When titanium replacing vanadium (5-fold site) in barium divanadate in P-1 (1 in 8) is calculated with DSH, the computed widest gap near the Fermi level is 4.771 eV, the computed gap between filled and empty levels is 4.771 eV, the net spin moment of the cell is 1 μB and the largest spin moment on one atom is 0.829 μB.
When a neutral germanium monovacancy (site 1 of 4) in SnGe4S2Te3 in Cm (30-atom cell) is calculated with HSE06, the computed widest gap near the Fermi level is 0.542 eV and the computed gap between filled and empty levels is 0.000 eV.
When scandium replacing tin in rutile tin(IV) oxide (1 in 8) is calculated with r²SCAN, the computed widest gap near the Fermi level is 2.262 eV and the computed gap between filled and empty levels is 0.000 eV. Experimentally, undoped SnO2 (P42/mnm) has a band gap of 3.6 eV (300 K, optical).
When a neutral bromine monovacancy (site 3 of 3) in MnTlLi2Br6 in P-1 (30-atom cell) is calculated with B1WC, the computed widest gap near the Fermi level is 1.673 eV, the net spin moment of the cell is 13 μB and the largest spin moment on one atom is 4.495 μB.
We ran OFR2 on double perovskite Sr2AlTaO6 in Fm-3m and found that its computed widest gap near the Fermi level is 3.707 eV and its computed gap between filled and empty levels is 3.707 eV.
We ran r2SCAN+rVV10 on iron replacing molybdenum in α-molybdic anhydride (6.25% Fe) (remark: doubtful: the cells may differ in a second way, such as a distortion that only some of them made, so their differences needn't come from the stated change) and found that its computed widest gap near the Fermi level is 0.939 eV and its computed gap between filled and empty levels is 0.939 eV. As measured, undoped MoO3 (α, orthorhombic, Pnma) has an optical gap of 3.1 eV (powder, 298 K, approximate, UV-Vis diffuse reflectance).
We ran HSE06 on indium replacing phosphorus (site 1 of 2) in α-cadmium diphosphide (1 in 32) and found that its computed widest gap near the Fermi level is 1.029 eV and its computed gap between filled and empty levels is 1.029 eV. Measurements on undoped CdP2 (P43212) find a band gap of 2.02 eV (single crystal, 293 K).
When a neutral N vacancy in KC2N2I in C2/m (24-atom cell) is calculated with HSE06 (remark: doubtful), the computed widest gap near the Fermi level is 1.693 eV.
When Sn substituting for Mg in wurtzite MgTe in P63mc (1 in 24) is calculated with LDA, the computed widest gap near the Fermi level is 1.457 eV and the computed gap between filled and empty levels is 1.457 eV. Experiment gives undoped MgTe (β, wurtzite, P63mc) a band gap of 3.49 eV (direct).
When Ga2In2ScN5 in Cm is calculated with DD-r2SCANH, the computed widest gap near the Fermi level is 2.455 eV and the computed gap between filled and empty levels is 2.455 eV.
When Cl substituting for Se (next to 3 Cd and 1 Zn) in MgCd2Zn3Se6 in Cm (16.7% Cl) is calculated with mTASK, the computed widest gap near the Fermi level is 1.869 eV and the computed gap between filled and empty levels is 0.000 eV.
When a neutral potassium monovacancy (13-fold site) in Na2K2SSe in P4mm (24-atom cell) is calculated with LDA, the computed widest gap near the Fermi level is 2.151 eV and the computed gap between filled and empty levels is 0.000 eV.
We ran PBEsol on inverse perovskite Ba3SiO and found that its computed widest gap near the Fermi level is 0.224 eV and its computed gap between filled and empty levels is 0.224 eV. Experimentally, it has a band gap of 0.62 eV (orthorhombic inverse perovskite, ceramic, 300 K, diffuse reflectance).
We ran PBEsol on a neutral Li interstitial in TeSO4 in Cc (24-atom cell) (remark: doubtful) and found that its computed widest gap near the Fermi level is 1.558 eV.
We ran HSE06 on silicon replacing germanium in germanium disulphide in I-42d (1 in 16) and found that its computed widest gap near the Fermi level is 3.796 eV and its computed gap between filled and empty levels is 3.796 eV. Experiment gives undoped GeS2 (amorphous) an optical gap of 3.2 eV (298 K, approximate).
We ran PBEsol0 on inverse perovskite Sr3GeO in Pnma and found that its computed widest gap near the Fermi level is 1.527 eV and its computed gap between filled and empty levels is 1.527 eV.
We ran HSE06 on germanium replacing phosphorus in SnMgP2O8 in C2/m (1 in 6) and found that its computed widest gap near the Fermi level is 2.545 eV, its computed gap between filled and empty levels is 2.384 eV, its net spin moment of the cell is 1 μB and its largest spin moment on one atom is 0.746 μB.
When ordered In0.875Al0.125As in I-4m2 is calculated with HSE06, the computed widest gap near the Fermi level is 0.643 eV and the computed gap between filled and empty levels is 0.643 eV.
When radium replacing rubidium (8-fold site) in HgRb2GeSe4 in I-4 (1 in 8) is calculated with MS0, the computed widest gap near the Fermi level is 1.415 eV and the computed gap between filled and empty levels is 0.000 eV.
We ran HSE12s on neutral antisite selenium on the germanium sublattice in SnGeS2Se2 in P3m1 (24-atom cell) and found that its computed widest gap near the Fermi level is 0.895 eV and its computed gap between filled and empty levels is 0.895 eV.
When the neutral zinc self-interstitial in Zn3CdS3Te in R3m (32-atom cell) is calculated with DD-r2SCANH, the computed widest gap near the Fermi level is 2.837 eV and the computed gap between filled and empty levels is 2.837 eV.
We ran LDA on selenium replacing oxygen in rh-diindium trioxide (1 in 24) and found that its computed widest gap near the Fermi level is 0.449 eV and its computed gap between filled and empty levels is 0.449 eV. Measurements on undoped In2O3 (corundum type, R-3c) find a band gap of 3.0 eV (approximate).
We ran HSE06 on gallium replacing mercury in Zn2HgSSe2 in P3m1 (1 in 4) and found that its computed widest gap near the Fermi level is 1.162 eV and its computed gap between filled and empty levels is 0.000 eV.
When ordered Cd0.4Zn0.6Se in Cm is calculated with HSEsol, the computed widest gap near the Fermi level is 1.726 eV and the computed gap between filled and empty levels is 1.726 eV.